At the PET-MAD-S 1.6 (machine-learned potential) level, Y2Ga2AlSb5 (R3m, no. 160) shows a formation enthalpy of -0.38 eV/atom. At the hybrid DFT (HSE06) level, Mo3Co2Ni (P-6m2, no. 187) shows a calculated electronic band gap of 0.00 eV. According to DFT (r2SCAN), RuAu3 (Cmmm) has a frequency of the lowest Γ-point optical mode (negative values denote imaginary frequencies) of 37.96 cm⁻¹. According to GLLB-SC, Ba2OTe (P4/nmm, no. 129) (+3% shear, axes [001] and [100]) has a calculated minimum direct band gap of 3.806 eV. Measurements on unstrained Ba2OTe (P4/nmm) find a band gap of 2.93 eV (single crystal, optical absorption edge). According to MACE-MPA-0 (machine-learned potential), Sc2AsS (R-3m, no. 166) has a frequency of the lowest Γ-point optical mode (negative values denote imaginary frequencies) of 153.5 cm⁻¹. At the WC level, YSc2In2N5 (Cm, no. 8) shows a calculated electronic band gap of 1.18 eV. At the LAK level, RbMg3ZnPAs2 (Pmm2) shows a hole effective mass (harmonic mean over directions) of 0.807 m_0. According to r2SCANh, B3As2Sb (Imm2, no. 44) (biaxially strained by -1.2% in the (010) plane) has a calculated minimum direct band gap of 1.929 eV. According to DFT-PBEsol, Ta4AlGe (I422, no. 97) has a density of states N(E) averaged over approximately EF ± 0.2 eV of 0.605 states/eV per atom, a Voigt–Reuss–Hill shear modulus of 112.5 GPa, an E_VRH of 285.1 GPa, an elastic stiffness c11 of 314.8 GPa, an elastic stiffness c12 of 170.1 GPa and an elastic stiffness c13 of 129.8 GPa. At the DFT-PBEsol level, rock-salt BaO (under uniaxial strain of +2.4% in the [001] direction, other dimensions fixed) shows a total energy per atom referenced to zero strain of 4.541 meV atom⁻¹ and a stress along the uniaxial loading direction (positive for tension) of 2.782 GPa. At the DFT-PBEsol level, InZrCu4 (F-43m) shows a bulk modulus of 144 GPa. At the hybrid DFT (HSE06) level, Eu4Pt (P2/m, no. 10) (remark: without LO-TO splitting) shows a top zone-centre optical mode of 109 cm⁻¹. According to DFT (r2SCAN), Ti3RhMnCo (I4/mmm, no. 139) has an atomic volume of 13.6 A^3/atom. At the DFT (r2SCAN) level, SrThF6 (R-3, no. 148) (remark: doubtful) shows a hole effective mass (harmonic mean over directions) of 1.944 m_0. At the DFT (r2SCAN) level, Ta2Ti2GeSi (P4mm, no. 99) (constrained to the Ta2V2GeSi lattice) shows a phonon-limited in-plane resistivity ρab at 300 K of 13.66 μΩ·cm, a c-axis resistivity due to electron-phonon scattering at 300 K of 37.73 μΩ·cm, an electron-phonon coupling parameter of 0.282 and an electron mean free path at 300 K of 7.731 nm. According to AM05, Ca3La3As2PS3 (Cm) has a CaLaAsS–CaLaPS mixing energy (R3m endmembers as reference) of 0.859 meV atom⁻¹. At the r2SCAN+SOC level, Y2Rh2Sb (Immm, no. 71) shows a density of states N(E) averaged over approximately EF ± 0.2 eV of 0.402 states/eV per atom. According to hybrid DFT (HSE06), ScTiN (P3m1, no. 156) has a formation enthalpy of -1.30 eV/atom. At the DFT-PBEsol level, RuCu3 (Cmmm, no. 65) (remark: doubtful) shows a mean Fermi speed of 5.456 10⁵ m/s. According to DFT (r2SCAN), Ba3InO (Pm-3m, no. 221) (remark: without LO-TO splitting) has a top zone-centre optical mode of 154 cm⁻¹. At the SevenNet-0 (machine-learned potential) level, Sr2AlO3H (I4mm) (-1.5% biaxial strain in the (110) plane) shows a total energy per atom referenced to zero strain of 3.707 meV atom⁻¹ and a mean in-plane stress σ∥ (positive = tensile) of -3.034 GPa. At the r2SCAN+D3(BJ) level, HfPt2S5Se (P3m1, no. 156) shows an atomic volume of 20.1 A^3/atom. According to r2SCAN0, InGa4AlNP5 (Cm, no. 8) has an atomic volume of 19.2 A^3/atom. According to DFT (LDA), Mg5Y (Cmmm, no. 65) (remark: without LO-TO splitting) has a top zone-centre optical mode of 248 cm⁻¹. At the DFT (r2SCAN) level, Co2HfSi2 (I4/mmm, no. 139) (biaxially strained by -2% in the (110) plane) (remark: without LO-TO splitting) shows a top zone-centre optical mode of 568 cm⁻¹. At the DFT (r2SCAN) level, 27R-SiC (+2% strain applied along the [0001] axis) shows a total energy per atom referenced to zero strain of 7.103 meV atom⁻¹ and a stress along the uniaxial loading direction (positive for tension) of 10.87 GPa. At the RPA@r2SCAN level, Ru3AlNi2 (P3m1) shows a formation enthalpy of -0.08 eV/atom. According to vdW-DF-cx, Cd2HgS3 (P63mc) (remark: doubtful: it includes the strain energy of another functional's geometry) has a formation enthalpy of -0.60 eV/atom. At the DFT-PBEsol level, RbBiCl3F (Cm, no. 8) shows an elastic Debye temperature θD of 168.9 K. At the DFT (r2SCAN) level, InAl2P2Sb (Cm, no. 8) shows a calculated electronic band gap of 0.65 eV. According to HSE03, GaAlN2 (R-3m, no. 166) (+1.6% strain applied along the [11-20] axis) has a calculated minimum direct band gap of 3.802 eV. According to DFT-PBEsol, Al2STe2 (I41md) has a formation enthalpy of -0.52 eV/atom.